| Compound | Symmetry | System | Functional | Remark | Result | observed |
|---|---|---|---|---|---|---|
| O | P4₁2₁2, No. 92 | at a pressure of 2 GPa | rVV10 | doubtful | m_h* (harmonic average over directions) 3.166 mₑ | - |
| Hf1 Mn1 Sb2 | P3̄m1, No. 164 | - | SCAN | - | net spin moment 1.06 μB per atom | - |
| HP-Bi₂O₃ | P31c, No. 159 | - | HSEsol | - | calculated energy gap 2.52 eV | Bi2O3 (α): band gap 2.85 eV (indirect) |
| CdMg3S2Te2 | R3m | - | HSE06 | - | calculated minimum direct band gap 1.579 eV | - |
| Br1 Cl1 F1 H3 Pb1 | Pnma, No. 62 | at a pressure of 1 GPa | rVV10 | - | mean atomic volume 18.4 Å^3/atom | - |
| Pt1 S4 Sn1 | P2/c, No. 13 | - | PET-OMat-S (machine-learned potential) | - | bulk modulus 43 GPa | - |
| MgSc4InC2 | P-6m2 | - | PET-OMat-S (machine-learned potential) | - | bulk modulus 64 GPa | - |
| Sc4AgGa2In | R-3m | at 16 GPa | PBEsol | - | electronic density of states near the Fermi level (within about 0.2 eV) 0.857 states/eV per atom | - |
| Mg4 S7 Sn3 | Imm2, No. 44 | at a pressure of 1 GPa | HSE06 | - | calculated minimum direct band gap 1.077 eV | - |
| Al1 N3 Sc1 Y1 | Imm2, No. 44 | - | AM05 | doubtful: it includes the strain energy of another functional's geometry | ΔE_f -1.66 eV/atom | - |
| BaCaAg2As2 | P-3m1 | +0.75% uniaxial strain along [11-20] | HSE06 | - | calculated energy gap 0.50 eV | - |
| CuCaAlSe3 | Cm | - | B3LYP | - | calculated minimum direct band gap 2.228 eV | - |
| Ba4CuO5 | I4/m | - | HSE06 | - | largest on-site spin moment 0.686 μB | - |
| Cu2O | Imma | +0.5% biaxial strain in the (010) plane | PET-MAD-S 1.6 (machine-learned potential) | doubtful: it relaxed to a cell whose proportions differ from the given one's by over 8% | mean atomic volume 13.3 Å^3/atom | unstrained Cu2O (Pn-3m): volume 12.97 Å³/atom (diffraction) |
| Ag3 Ir1 Pt6 | P3m1, No. 156 | - | MACE-MPA-0 (machine-learned potential) | without LO-TO splitting | highest optical phonon frequency at Γ 156 cm-1 | - |
| As1 Fe2 Ni9 | P4/mmm, No. 123 | - | PBEsol | - | electronic density of states near the Fermi level (within about 0.4 eV) 0.900 states/eV per atom; spin polarization ratio near the Fermi energy -45.78 %; largest on-site spin moment 2.876 μB; magnetocrystalline anisotropy per atom (positive favours an easy axis over an easy plane) 0.007 meV/atom; volumetric magnetocrystalline anisotropy K_mc (positive for easy axis, negative for easy plane) 0.111 MJ/m³; orbital part of the moment on the most strongly magnetic element 0.053 μB | - |